When zinc-blende ZnS (F-43m) is calculated with PET-OMat-S+D3(BJ) (machine-learned potential), the total energy with respect to the P63mc structure (form 1) is -0.96 meV atom⁻¹. When a sheet of Bi3 Ga1 Se3 Te3 is calculated with PBE, the mean nearest-neighbour (NN) spacing is 2.831 Å, the distance between the outermost atomic planes is 7.347 Å, the a is 4.168 Å, the cell parameter along the b axis is 7.411 Å and the avg. NN distance at the Ga site (6 neighbors) is 3.008 Å. We ran r2SCAN on Fe2 O4 Sc1 (I41/a) and found that its net magnetization is 0.00 Bohr magnetons per atom. When Mg1 O4 Sn1 Zn2 (P-42m) (at 12 GPa) is calculated with GLLB-SC, the calculated lowest direct band-gap energy E_dir is 1.781 eV. We ran PBE on SrNi5In (Pnma) and found that its largest on-site spin moment is 0.360 μ_B. We ran PBE0@PBE on Hf1 Mo1 O5 (Pm) (+1.5% uniaxial strain along [100]) and found that its calculated lowest direct band-gap energy E_dir is 3.503 eV. When LuTaO4 (P-4m2) is calculated with PET-MAD-S 1.6 (machine-learned potential), the cell volume per atom is 11.0 Å3/atom. Experiment gives LuTaO4 (P2/c) a volume of 11.92 Å³/atom (diffraction). When Al1 C1 La3 (Pm-3m) (+2.4% shear strain between [110] and [001]) is calculated with PBE, the density of electronic states g(E) within roughly 0.2 eV on either side of the Fermi level is 0.789 states/eV per atom. We ran r2SCAN on In3Ga2AlN6 (P3m1) (+1% uniaxial strain along [0001], other dimensions held) and found that its calculated lowest direct band-gap energy E_dir is 0.360 eV. We ran PBEsol on ferroelectric LiTaO3 (R3c) and found that its cell volume per atom is 10.5 Å3/atom. In the lab, LiTaO3 (R3c) shows a volume of 10.57 Å³/atom (293 K, diffraction). We ran HSE06@PBE on Ge1 N4 Si1 Sn1 (Pm) (+1.8% shear strain between [010] and [001]) and found that its calculated band-gap energy is 2.82 eV. When GeSi4 (Cm) (-0.5% biaxial strain in the (100) plane) is calculated with PET-OMat-S (machine-learned potential), the E_strained − E_unstrained is 0.632 meV atom⁻¹ and the mean in-plane stress σ∥ (positive = tensile) is -0.950 GPa.